Calculated properties

Crystal & Space group & System & Theory & Remark & Result & expt. \\
\hline
ZnTe & P6₄22 & -3.6% (112̄0) biaxial strain, out-of-plane dimension fixed & PBEsol & - & hole effective mass (harmonic mean over directions) 0.137 mₑ; E(ε) − E(0) 30.79 meV/atom; average in-plane normal stress (+ tensile, − compressive) -5.749 GPa & unstrained ZnTe (zincblende, F-43m): hole mass 0.6 m_e \\
In₂Zn₃Se₆ & R3 & +0.75% axial strain in the [112̄0] direction & MACE-MPA-0 (machine-learned potential) & - & E(ε) − E(0) 0.245 meV/atom; uniaxial tensile stress (negative in compression) 0.394 GPa & - \\
FeMoV₆ & Cmmm & - & PBEsol & - & cell volume per atom 12.8 Å^3/atom & - \\
MnLi₂Cl₄ & I4̄2m & +2.4% (001) biaxial strain, out-of-plane dimension fixed & PBEsol & - & net magnetization 0.71 μB per atom & - \\
Ni3Sn4 & C2/m & +3% shear strain between [001] and [010] & PBEsol & - & average DOS within approximately ±0.2 eV of the Fermi level 0.403 states/eV per atom; E(ε) − E(0) 3.031 meV/atom; σ_shear 1.864 GPa & - \\
TiCu₂BaS₄ & I222 & - & r²SCAN & - & hole effective mass (harmonic mean over directions) 0.564 mₑ & - \\
Mn5RuFe4 & P4/mmm & - & SevenNet-l3i5 (machine-learned potential) & doubtful: it relaxed to a cell whose proportions differ from the given one's by over 8%; without LO-TO splitting & top zone-centre optical mode 368 cm-1 & - \\
BiIn₃Ni₂ & Fmm2 & constrained to the Ag₂In₃Bi lattice & BEEF-vdW & - & average DOS within approximately ±0.2 eV of the Fermi level 0.748 states/eV per atom & - \\
VZr₅C₆ & C2/m & - & LAK & - & formation energy per atom -0.81 eV per atom & - \\
AgNaAl2Te4 & I-4 & - & SG4 & - & conduction-band effective mass 0.15 mₑ & - \\
Cd3Zn5S4Se4 & P3m1 & - & PET-OMAD-S (machine-learned potential) & - & formation energy per atom -0.66 eV per atom & - \\
MgTiTe2 & P63/mmc & - & r2SCANh & - & calculated minimum direct band gap 0.535 eV & - \\
RhV₂S₄Se₂ & P3m1 & - & r2SCAN+rVV10 & - & formation energy per atom -0.76 eV per atom & - \\
PdLaSi₂ & Cmcm & - & r²SCAN & - & cell volume per atom 19.7 Å^3/atom & - \\
C16H11N3 & P-1 & at 3 GPa & HSE06+D3 & - & cell volume per atom 8.4 Å^3/atom & C16H11N3 (P-1) at ambient pressure: volume 9.89 Å³/atom (293 K, diffraction) \\
Sb2STe2 & C2/m & - & r2SCAN+D3(BJ) & - & theoretical density 5.368 g/cm³; mean NN distance 2.766 Å; lattice constant a 14.67 Å; unit-cell parameter b 4.095 Å; unit-cell parameter c 12.47 Å; angle between the a and c axes of the conventional cell 118.7 deg & - \\
La4In5Te13 & Pbam & - & r²SCAN & - & average DOS within approximately ±0.4 eV of the Fermi level 0.173 states/eV per atom; modulus of rigidity (Hill average) 19.71 GPa; Hill Young's modulus EH 51.79 GPa; Poisson's ratio (Voigt–Reuss–Hill average) 0.314; polycrystalline longitudinal elastic wave velocity vl 3.415 km/s; polycrystalline transverse sound velocity 1.778 km/s & - \\
HfNi4S4 & I-42m & +1% biaxial strain in the (110) plane & r²SCAN & - & lattice constant a 5.324 Å; unit-cell parameter c 10.52 Å; theoretical density 6.033 g/cm³; mean NN distance 2.227 Å; minimum distance from Hf to its nearest neighbors 2.392 Å; largest Hf–ligand distance in the first coordination shell 2.713 Å & - \\
Al₄CuPtCa₂ & Amm2 & constrained to the Ba₂PtCuAl₄ lattice & r²SCAN & - & Debye temperature from elastic wave velocities 254.7 K & - \\
Cd5Zn2Te7 & R3m & - & PBEsol & - & conduction-band effective mass 0.06 mₑ & - \\
RuScBa₂O₆ & Fm3̄m & - & PBEsol & not the ground state & average DOS within approximately ±0.2 eV of the Fermi level 0.273 states/eV per atom; DOS spin polarization near EF 45.24 % & - \\
CuYP₂Te₆ & P3̄1c & - & r2SCAN+D3(BJ) & - & theoretical density 5.370 g/cm³; mean NN distance 2.516 Å; lattice constant a 7.008 Å; unit-cell parameter c 14.25 Å; mean first-shell distance ⟨R⟩ for the Te site 2.449 Å & - \\
ZrAgScSe₄ & Imma & - & PBEsol & - & formation energy per atom -1.20 eV per atom & - \\
Ga₂ZnAsPO₇ & R3 & - & SevenNet-0+D3(BJ) (machine-learned potential) & - & lowest optical-branch frequency at the BZ center (negative for an imaginary mode) -87.32 cm-1 & - \\
NbAlCo & P63/mmc & - & AM05 & - & formation energy per atom -0.33 eV per atom & - \\
DyKO₂ & R3̄m & - & PBEsol & - & formation energy per atom -2.77 eV per atom & - \\
TiRb₂Br₄I₂ & C2/m & - & PET-OMat-S (machine-learned potential) & - & bulk elastic modulus 7 GPa & - \\
Mg4Zn3O7 & R3m & -1.5% biaxial strain in the (11-20) plane & r²SCAN & - & calculated minimum direct band gap 3.145 eV & - \\
Mn₂VGe & P4/mmm & - & LDA & - & net magnetization 0.20 μB per atom & - \\
Co₄N & Pm3̄m & -1% axial strain in the [001] direction & MS-PBEl & - & calculated E_gap 0.00 eV & - \\
GaPdZrLi & P4̄3m & - & r2SCAN+rVV10 & doubtful: it includes the strain energy of another functional's geometry & formation energy per atom -0.54 eV per atom & - \\
Co₆WMoTi₈ & I4/mmm & - & r²SCAN & doubtful: a missing or small moment may come from starting with too little spin, or none & formation energy per atom -0.22 eV per atom & - \\